compound & symmetry & system & functional & remark & result & experiment \\
\hline
Hg2ZnAu6Pt3 & Cmm2 & - & r2SCAN+D3(BJ) & - & E_form -0.05 eV per atom & - \\
Zr2N & Pnnm & - & GGA-PBEsol & - & average volume per atom 15.7 Å³ per atom & - \\
Lu3Si2N3O4 & I-4m2 & - & HISS+SOC & - & calculated minimum direct band gap 4.589 eV & - \\
Ca2PdAu & Fm-3m & +1% biaxial strain in the (110) plane & SOGGA & - & DOS within ~0.2 eV of EF 0.462 states/eV per atom; average Fermi velocity 6.918 10⁵ m/s; energy relative to the unstrained structure 1.306 meV atom⁻¹; average in-plane normal stress (+ tensile, − compressive) 0.983 GPa & - \\
Mg6GeO8 & Fm-3m & -4.5% biaxial strain in the (001) plane, other dimensions held & r²SCAN & - & calculated minimum direct band gap 5.678 eV & - \\
Pt2TiZrSi2 & P-4m2 & - & DFT-LDA & - & frequency of the lowest Γ-point optical mode (negative values denote imaginary frequencies) 106.8 1/cm & - \\
NbW2Si6 & C222 & - & HSE & - & DOS within ~0.2 eV of EF 0.194 states/eV per atom & - \\
SnY2CaC & P4/mmm & - & HSE & - & calculated band gap Eg 0.00 eV & - \\
Al3YO6 & R-3 & - & r2SCAN+D3(BJ)-ATM & - & E_form -3.28 eV per atom & - \\
Al2Ru3W & P4/mmm & -2% biaxial strain in the (100) plane & HISS & - & frequency of the lowest Γ-point optical mode (negative values denote imaginary frequencies) 118.9 1/cm & - \\
MnPtBr6 & R-3 & - & GGA-PBEsol & not the ground state & net magnetization 0.62 Bohr magnetons per atom & - \\
CoFe2 & P-3m1 & -3% biaxial strain in the (0001) plane & GGA-PBEsol & - & calculated band gap Eg 0.00 eV & - \\
PtSr2H4 & I4/mmm & +2% biaxial strain in the (001) plane, other dimensions held & r²SCAN & - & calculated band gap Eg 1.34 eV & - \\
Sn2Ag2LaBa & P-3m1 & - & r²SCAN & - & ħω_p (directional average) 2.607 eV; basal-plane Drude plasma energy ħω_p 2.922 eV; Drude ħω_p (c-axis component) 1.819 eV; direction-averaged ρλ 34.64 10⁻¹⁶ Ω m²; bulk resistivity × MFP, basal plane 28.53 10⁻¹⁶ Ω m²; ρ × λ parallel to the c axis 60.54 10⁻¹⁶ Ω m² & - \\
Pd2LaMgSi & I-4m2 & - & GGA-PBEsol & - & stiffness matrix element C33 122.1 GPa; stiffness matrix element C44 22.46 GPa; ħω_p (directional average) 4.128 eV; basal-plane Drude plasma energy ħω_p 4.633 eV; Drude ħω_p (c-axis component) 2.864 eV; direction-averaged ρλ 14.09 10⁻¹⁶ Ω m² & - \\
CdTe & R3m & - & MS-B86bl & - & average volume per atom 35.6 Å³ per atom & CdTe (F-43m): volume 34.01 Å³/atom (diffraction) \\